In experiments on CsI (Pm-3m), the shear modulus is 7.1 GPa (cubic, polycrystal, 293 K), the Young's modulus is 18 GPa, the C11 is 24.5 GPa (CsCl structure, single crystal, 298 K, adiabatic, ultrasonic), the C12 is 6.6 GPa (cubic, single crystal, 298 K), the C44 is 6.2 GPa (single crystal, 293 K, ultrasonic) and the Poisson's ratio is 0.26 (CsCl type). B2 CsI was studied in PET-OMAD-S (machine-learned potential), where its shear modulus (Hill average) equals 8.13 GPa, its Young's modulus (Hill average) equals 19.92 GPa, its elastic constant C11 equals 25.15 GPa, its elastic constant C12 equals 5.59 GPa, its elastic constant C44 equals 7.18 GPa and its Poisson's ratio (Hill average) equals 0.226. Within PET-OMat-S (machine-learned potential), CdZn4Se2Te3 in R3m is found to have a shear modulus (Hill average) of 19.98 GPa, a Young's modulus (Hill average) of 51.98 GPa, an elastic constant C11 of 73.07 GPa, an elastic constant C12 of 28.51 GPa, an elastic constant C13 of 25.75 GPa and an elastic constant C33 of 85.93 GPa. Within PET-OMat-S (machine-learned potential), ordered Sc<sub>3</sub>Pd<sub>2</sub>Al<sub>0.5</sub>In<sub>0.5</sub> in I4/mmm is found to have a shear modulus (Hill average) of 34.58 GPa, a Young's modulus (Hill average) of 92.14 GPa, an elastic constant C11 of 151.2 GPa, an elastic constant C12 of 54.61 GPa, an elastic constant C13 of 80.37 GPa and an elastic constant C33 of 99.51 GPa. Within GGA-PBEsol, ordered Rb<sub>0.5</sub>K<sub>0.5</sub>O in C2/c is found to have a shear modulus (Hill average) of 13.69 GPa, a Young's modulus (Hill average) of 36.07 GPa, a highest zone-centre vibration of the computed cell of 843.5 cm⁻¹, a Poisson's ratio (Hill average) of 0.317, a longitudinal speed of sound in a polycrystal of 3.972 km/s and a transverse speed of sound in a polycrystal of 2.057 km/s. Within PET-OMat-S (machine-learned potential), Pt5Al in P-62m is found to have a shear modulus (Hill average) of 18.96 GPa, a Young's modulus (Hill average) of 55.30 GPa, an elastic constant C11 of 268.4 GPa, an elastic constant C12 of 240.5 GPa, an elastic constant C13 of 171.5 GPa and an elastic constant C33 of 293.1 GPa. Sn<sub>3</sub>Hf<sub>2</sub>S<sub>4</sub>Se<sub>6</sub> in P3m1 was studied in PET-OMat-S+D3(BJ) (machine-learned potential), where its shear modulus (Hill average) equals 18.83 GPa, its Young's modulus (Hill average) equals 48.11 GPa, its elastic constant C11 equals 118.1 GPa, its elastic constant C12 equals 31.97 GPa, its elastic constant C13 equals 14.02 GPa and its elastic constant C33 equals 33.30 GPa. Within MACE-MPA-0 (machine-learned potential), MgYCuAsP in Cm is found to have a shear modulus (Hill average) of 38.73 GPa, a Young's modulus (Hill average) of 97.01 GPa, a highest zone-centre vibration of the computed cell of 330.7 cm⁻¹, an energy of mixing from MgYCuP2 and MgYCuAs2 in the P3m1 structure of -0.487 meV/atom, a Poisson's ratio (Hill average) of 0.253 and a longitudinal speed of sound in a polycrystal of 4.995 km/s. Within SevenNet-0 (machine-learned potential), Ni<sub>2</sub>PtMo in Pmm2 is found to have a shear modulus (Hill average) of 57.10 GPa, a Young's modulus (Hill average) of 158.1 GPa, an energy relative to the I-4m2 structure of 61.31 meV/atom, a Poisson's ratio (Hill average) of 0.384, a longitudinal speed of sound in a polycrystal of 4.843 km/s and a transverse speed of sound in a polycrystal of 2.101 km/s. Within PET-OMat-S (machine-learned potential), SnHf<sub>5</sub>Se<sub>12</sub> in F222 is found to have a shear modulus (Hill average) of 20.75 GPa, a Young's modulus (Hill average) of 53.18 GPa, a highest zone-centre vibration of the computed cell of 230.6 cm⁻¹, a Poisson's ratio (Hill average) of 0.281, a longitudinal speed of sound in a polycrystal of 3.166 km/s and a transverse speed of sound in a polycrystal of 1.747 km/s. TiCuAl2 in P4/mmm was studied in PET-OMAD-S (machine-learned potential), where its shear modulus (Hill average) equals 65.23 GPa, its Young's modulus (Hill average) equals 164.4 GPa, its elastic constant C11 equals 180.3 GPa, its elastic constant C12 equals 77.32 GPa, its elastic constant C13 equals 85.31 GPa and its elastic constant C33 equals 170.9 GPa. Within MACE-MPA-0 (machine-learned potential), InKMg<sub>2</sub>S<sub>4</sub> in I-42m is found to have a shear modulus (Hill average) of 11.42 GPa, a Young's modulus (Hill average) of 30.81 GPa, an elastic constant C11 of 78.06 GPa, an elastic constant C12 of 38.09 GPa, an elastic constant C13 of 32.96 GPa and an elastic constant C33 of 26.48 GPa. PbMg2CdZn2Se6 in Cm was studied in GGA-PBEsol, where its shear modulus (Hill average) equals 14.00 GPa, its Young's modulus (Hill average) equals 37.87 GPa, its highest zone-centre vibration of the computed cell equals 306.1 cm⁻¹, its Poisson's ratio (Hill average) equals 0.353, its longitudinal speed of sound in a polycrystal equals 3.433 km/s and its transverse speed of sound in a polycrystal equals 1.637 km/s. Experiment gives Mg2Ge (Fm-3m) a shear modulus of 46.9 GPa (single crystal, isotropic average of measured single-crystal elastic constants), a C11 of 117.9 GPa (sound velocities), a C12 of 23 GPa (sound velocities) and a C44 of 46.5 GPa. Within PET-OMAD-S (machine-learned potential), cubic Mg<sub>2</sub>Ge is found to have a shear modulus (Hill average) of 35.30 GPa, a Young's modulus (Hill average) of 85.24 GPa, an elastic constant C11 of 95.55 GPa, an elastic constant C12 of 25.04 GPa, an elastic constant C44 of 35.34 GPa and a Poisson's ratio (Hill average) of 0.207. ordered ZnSn<sub>0.5</sub>Ge<sub>0.5</sub>As<sub>2</sub> in I-4 was studied in SevenNet-l3i5 (machine-learned potential), where its shear modulus (Hill average) equals 19.97 GPa, its Young's modulus (Hill average) equals 53.42 GPa, its elastic constant C11 equals 73.33 GPa, its elastic constant C12 equals 46.25 GPa, its elastic constant C13 equals 44.71 GPa and its elastic constant C33 equals 75.76 GPa. Within MACE-MPA-0 (machine-learned potential), V<sub>2</sub>Ti<sub>2</sub>N<sub>3</sub> in C2/m is found to have a shear modulus (Hill average) of 103.6 GPa, a Young's modulus (Hill average) of 267.1 GPa, a Poisson's ratio (Hill average) of 0.289, a longitudinal speed of sound in a polycrystal of 7.893 km/s, a transverse speed of sound in a polycrystal of 4.296 km/s and an elastic Debye temperature of 659.4 K. Mg<sub>2</sub>SrF<sub>6</sub> in P-31m was studied in GGA-PBEsol, where its shear modulus (Hill average) equals 32.72 GPa, its Young's modulus (Hill average) equals 85.28 GPa, its elastic constant C11 equals 122.9 GPa, its elastic constant C12 equals 55.66 GPa and its elastic constant C13 equals 53.04 GPa.